Computed values

Formula; Symmetry; Case; experiment; Theory; Remark; Result
TiN; -; -; shear modulus 192 GPa (cubic), Young's modulus 450 GPa (298 K), C11 625 GPa (cubic), C12 165 GPa (cubic); optB88-vdW; -; "density of states within about 0.2 eV of the Fermi level 0.430 states/eV per atom; mean Fermi velocity 6.882 10⁵ m/s; shear modulus (Hill average) 186.6 GPa; Young's modulus (Hill average) 458.0 GPa; elastic constant C11 582.0 GPa; elastic constant C12 128.5 GPa"
Cd2ZnS2Se; P3m1; -; -; DFT-PBE; -; "elastic constant C33 98.56 GPa; elastic constant C44 16.95 GPa; Poisson's ratio (Hill average) 0.339; longitudinal speed of sound in a polycrystal 4.072 km/s; transverse speed of sound in a polycrystal 2.010 km/s; elastic Debye temperature 229.0 K"
Ag8SnSe6; Pmn21; -1.5% biaxial strain in the (001) plane; -; DFT-r2SCAN; -; "energy relative to the unstrained cell 1.519 meV/atom; mean in-plane stress, positive in tension -0.671 GPa"
Al; -; -; bulk modulus 70 GPa; DFT-PBEsol; -; bulk modulus 83 GPa
W₂Se₃Te; P3m1; under uniaxial strain of -2% in the [112̄0] direction; -; optB88-vdW; -; "hole mass (harmonic mean over directions) 1.057 m_e; energy relative to the unstrained cell 4.741 meV/atom; uniaxial stress, positive in tension -3.409 GPa"
Ti₃ZrO₈; Pmmm; -; -; TPSS; -; hole mass (harmonic mean over directions) 2.213 m_e
K2BaMgP2O8; P-3m1; -1.5% biaxial strain in the (0001) plane; -; PBEsol+D3(BJ); -; calculated smallest direct gap 5.688 eV
Pb₃V; Pm3̄n; -; -; DFT-r2SCAN; doubtful: it includes the strain energy of another functional's geometry; energy of formation 0.4 eV/atom
Zr₂Si₄C₃Ge₃; P3m1; -; -; DFT-PBE; doubtful: it includes the strain energy of another functional's geometry; energy of formation 0.1 eV/atom
TaVSe₄; Cmmm; -; -; DFT-PBE; -; energy of formation -0.6 eV/atom
CaBaF₂Cl₂; P4mm; -; -; SevenNet-0 (machine-learned potential); -; volume 21 Å³/atom
Mn3SnP4O16; Pm; -; -; DFT-r2SCAN; -; net moment 0.5 μB/atom
Zr₃Ge₃N₈; R3; -; -; WC; doubtful: it includes the strain energy of another functional's geometry; energy of formation -0.7 eV/atom
Tl₂CuAgS₄; I4̄; -; -; DFT-PBEsol; -; bulk modulus 62 GPa
MoW₃Se₈; Imm2; under uniaxial strain of -3% in the [001] direction; -; GFN1-xTB (tight binding); doubtful; mean electron mass 0.98 m_e
CaHgH3F; Amm2; -; -; PBE+D3(BJ); -; volume 14 Å³/atom
Sn₃N₄; I4̄3d; -; -; DFT-PBE; doubtful: the gap is so narrow that the bands may be inverted; hole mass (harmonic mean over directions) 2.087 m_e
Al3GaSb2As2; Cmm2; +3.6% biaxial strain in the (001) plane; -; DFT (LDA); doubtful: the gap is so narrow that the bands may be inverted; mean electron mass 0.11 m_e
VWO5; Amm2; on the lattice of SnWO5; -; PW91; -; net moment 0.1 μB/atom
TiWO₄; Cmmm; -; -; DFT-PBE; -; volume 11 Å³/atom
Ru3NiSi4; R3; on the lattice of Co3NiSi4; -; DFT-PBEsol; -; calculated band gap 0.0 eV
B2 AlRu; Pm3̄m; -; a = 2.992 Å (diffraction), density 7.95 g/cm³ (B2); DFT-r2SCAN; -; "lattice constant a 2.982 Å; density 8.019 g/cm³; mean distance to the nearest neighbour 2.583 Å"
ZnMnTe₂; Cm; +0.75% isotropic strain within the (010) plane; -; DFT-PBE; -; "largest spin moment on one atom 4.043 μB; energy relative to the unstrained cell 0.598 meV/atom; mean in-plane stress, positive in tension 0.534 GPa"
Zn₂HgMgS₄; P3m1; -; -; DFT-PBE; -; energy of formation -0.8 eV/atom